Simulation summary

We ran Boltzmann equation in the hybrid HSE06, with Sn's mass set to 195 on BaMgSn2O6 (space group C2/m) (temperature: 300, mass of: Sn, mass: 195.0) and found that its κ_C/(κ_P + κ_C) at T = 300 K (phonon BTE, HSE06, mass substitution on one element) is 3.90 %, its relative contribution of four-phonon processes to the scattering of heat-carrying modes at 300 K, from the HSE06 Boltzmann transport equation with the atomic mass of one element modified is 6.5 %, its Λ_50% of κ_L accumulation (300 K, BTE, HSE06, one element's mass changed) is 22.6 nm, its κ_L along a at 300 K (HSE06 BTE, one element's mass changed) is 5.67 W/m-K, its BTE-calculated LTC along the b axis at 300 K using the HSE06 hybrid functional with one element assigned a different mass is 5.52 W/m-K and its lattice thermal conductivity along the c axis at 300 K (BTE, HSE06) with the atomic mass of one element altered is 3.53 W/m-K. When delafossite TaCuN2 (space group R-3m, rhombohedral) is calculated with HSE06, the calculated E_g^dir is 1.74 eV and the bandgap calculated with spin–orbit coupling (SOC) is 1.43 eV. Experiment gives it a band gap of 1.5 eV (delafossite, powder, diffuse reflectance).